Zr2SiPTe2 (space group P-4m2) by SCAN (remark: doubtful: it includes the strain energy of another functional's geometry) => formation energy per atom -0.97 eV atom⁻¹
tetragonal InAl$_5$ (space group P4/mmm, no. 123) by HSE06 => calculated band-gap energy 0.00 eV
trigonal Ti$_5$VCN$_5$ (space group P3m1, no. 156) by PBEsol => lowest optical-branch frequency at the BZ center (negative for an imaginary mode) 130.6 cm-1
FeCo2NiN (space group P4/mmm), on the lattice of FeCo2PdN by r²SCAN+rVV10 => magnetization M 1.38 μB per atom
GeC (space group P42/mnm) by DD-RSH-CAM => calculated lowest direct band-gap energy E$_{dir}$ 3.352 eV
orthorhombic KNaO (space group Cmce, no. 64) by MACE-MPA-0 (machine-learned potential) => volume per atom 21.2 Å^3/atom
rhombohedral Sr$_2$AuAs (space group R3m, no. 160) by vdW-DF3-opt1 (remark: without LO-TO splitting) => highest phonon wavenumber at q = 0 (without LO–TO splitting) 157 cm-1
orthorhombic SbNbO$_4$ (space group Cmc2$_1$, no. 36), under biaxial strain of +0.8% in the (001) plane by SG4 => volume per atom 13.9 Å^3/atom; vs experimental value: unstrained SbNbO4 (Pna21): volume 13.47 Å³/atom (diffraction)
monoclinic V$_3$Zn$_6$Al$_2$Ga (space group C2/m, no. 12), under biaxial strain of -2.25% in the (001) plane by r²SCAN => volume per atom 13.3 Å^3/atom
monoclinic Cs$_2$Li$_3$At$_5$ (space group C2/m, no. 12), under biaxial strain of +2.4% in the (100) plane by HSE06 => volume per atom 44.2 Å^3/atom
orthorhombic LaAuZn$_2$In (space group F222, no. 22) by r²SCAN => volume per atom 21.4 Å^3/atom
Zr$_2$CSn MAX phase by SevenNet-0 (machine-learned potential) (remark: without LO-TO splitting) => highest phonon wavenumber at q = 0 (without LO–TO splitting) 458 cm-1
Pd5Hf (space group Cmmm), on the lattice of Pd5Zn by HSE06 => calculated band-gap energy 0.00 eV
WReS4 (space group P-6m2) by TASK => calculated band-gap energy 0.00 eV
trigonal CdHgZn$_4$S$_6$ (space group P3m1, no. 156) by r²SCAN => volume per atom 21.5 Å^3/atom
Ba2SnO4 (space group Fddd) by optB88-vdW => volume per atom 20.2 Å^3/atom; vs experimental value: Ba2SnO4 (I4/mmm): volume 16.17 Å³/atom (diffraction)